Computed values

At the LDA level, Mo1 Nb2 Re1 Se8 (P3m1) (on the lattice of Nb2MoReS8) shows a magnetic moment of 0.01 μB/atom.
At the PET-OMAD-S (machine-learned potential) level, Ti3Sb4 (I4/mmm) shows a formation energy of -0.42 eV/atom.
At the PBEsol level, Ru1 Ta3 W2 (Cmmm) shows a volume of 16.2 Å³/atom.
At the r2SCAN level, TiNi3SiGe (P-6m2) (at 4 GPa) shows a lattice constant a of 4.118 Å, a lattice constant c of 4.969 Å, a density of 7.387 g/cm³, a mean distance to the nearest neighbour of 2.394 Å, a shortest distance from Ge to its first shell of neighbours of 2.378 Å and a longest distance from Ge to its first shell of neighbours of 2.696 Å.
According to r2SCAN-L, LiB3S5 (P1) has an electron effective mass of 1.30 m_e.
According to SevenNet-l3i5 (machine-learned potential), Fe3 In1 (Fm3̄m) has a lowest optical phonon at the zone centre (negative if imaginary) of 125.2 cm⁻¹.
At the MACE-MPA-0 (machine-learned potential) level, Hf2 N3 W2 (Imm2) shows a lowest optical phonon at the zone centre (negative if imaginary) of 65.16 cm⁻¹.
According to rMS-RPBEl, C3 Mo1 Ta1 Ti2 (P1̄) (+1% biaxial strain in the (010) plane) has a calculated band gap of 0.00 eV.
At the revTPSS level, Al3 Ru2 (I4/mmm) (-1.5% biaxial strain in the (001) plane) shows a density of states within about 0.2 eV of the Fermi level of 0.280 states/eV per atom.
At the PBEsol level, rhombohedral BiAlO₃ (+1% biaxial strain in the (10-10) plane) shows an energy relative to the unstrained cell of 1.456 meV/atom and a mean in-plane stress, positive in tension of 2.432 GPa.
At the MACE-MPA-0 (machine-learned potential) level, S2 Sc3 Se2 (C2/m) shows a lowest optical phonon at the zone centre (negative if imaginary) of 104.2 cm⁻¹.
At the HSE06 level, InGaV2O8 (P-1) shows a calculated band gap of 3.30 eV.
According to PBEsol, MgHfN2 (P3m1) (-1.5% biaxial strain in the (11-20) plane, other dimensions held) has an energy relative to the unstrained cell of 7.798 meV/atom and a mean in-plane stress, positive in tension of -7.006 GPa.
At the PBEsol level, As2 Na6 O12 Rb3 Sb1 (I222) shows a calculated band gap of 2.94 eV.
Measurements on unstrained TiO2 (I41/amd) find a volume of 12.01 Å³/atom (diffraction). According to PET-OMat-S (machine-learned potential), anatase TiO₂ (+2% biaxial strain in the (001) plane) has a volume of 11.9 Å³/atom.
At the PBEsol level, P1 Rh1 Ru1 (F4̄3m) shows an elastic constant C44 of 42.48 GPa, a Poisson's ratio (Hill average) of 0.363, a longitudinal speed of sound in a polycrystal of 6.208 km/s, a transverse speed of sound in a polycrystal of 2.879 km/s and an elastic Debye temperature of 401.9 K.
At the HSE06 level, Mg1 S6 Se1 Zn6 (R3m) (at 1 GPa) shows a volume of 20.5 Å³/atom.
According to rVV10, C₆H₁₂AgN₂O₈ (P1̄) (+2.4% biaxial strain in the (001) plane, other dimensions held) has a density of states within about 0.4 eV of the Fermi level of 0.097 states/eV per atom, an energy relative to the unstrained cell of 1.542 meV/atom and a mean in-plane stress, positive in tension of 1.040 GPa.
According to r2SCAN+D3(BJ), Mo2 Se6 Sn1 (Cm) (-2.4% biaxial strain in the (001) plane) has a volume of 21.6 Å³/atom.
According to LDA, Cr4 Mo1 N3 (P6₃/mmc) has a calculated band gap of 0.00 eV.
At the mBJ level, stannite Cu₂CdGeTe₄ (+2% uniaxial strain along [001]) shows a calculated smallest direct gap of 0.356 eV.
At the SOGGA level, N4 Ti3 V2 (C2/m) (at 4 GPa) shows a density of states within about 0.2 eV of the Fermi level of 0.295 states/eV per atom.
At the MACE-MPA-0 (machine-learned potential) level, Ga4 Ir2 Sc1 (R3̄m) shows a shear modulus (Hill average) of 34.89 GPa, a Young's modulus (Hill average) of 95.89 GPa, an elastic constant C11 of 194.5 GPa, an elastic constant C12 of 120.2 GPa, an elastic constant C13 of 74.63 GPa and an elastic constant C33 of 216.4 GPa.
According to PBEsol, MgLuAg2 (P4/mmm) has an elastic Debye temperature of 229.0 K.
At the rVV10 level, Fe1 N1 Ti1 (P4/nmm) (spins 90° spiral) shows a magnetic moment of 0.00 μB/atom.
At the LDA level, PtV2S6 (C2/m) shows a density of states within about 0.2 eV of the Fermi level of 0.209 states/eV per atom.
According to MACE-MPA-0 (machine-learned potential), Na4 P2 Sn1 (R3̄m) has a shear modulus (Hill average) of 12.74 GPa, a Young's modulus (Hill average) of 33.00 GPa, an elastic constant C11 of 46.04 GPa, an elastic constant C12 of 16.87 GPa, an elastic constant C13 of 15.24 GPa and an elastic constant C33 of 54.86 GPa.
At the r2SCAN level, Cd3MnS3Se (Amm2) shows a volume of 25.4 Å³/atom.
According to r2SCAN, Au1 Ba2 N1 (R3m) has a formation energy of -0.71 eV/atom.
At the PBEsol level, Cu6 Nb1 P1 S8 (P4̄m2) shows an electron effective mass of 1.80 m_e.
At the r2SCAN level, TlInF6 (R-3) (on the lattice of BiInF6) shows an elastic constant C33 of 60.83 GPa, an elastic constant C44 of 31.80 GPa, a transverse speed of sound in a polycrystal of 1.733 km/s and an elastic Debye temperature of 219.7 K.
According to r2SCAN, Al10 Mg1 O16 (R3m) (+0.8% uniaxial strain along [1-100]) has an energy relative to the unstrained cell of 0.551 meV/atom and a uniaxial stress, positive in tension of 2.662 GPa.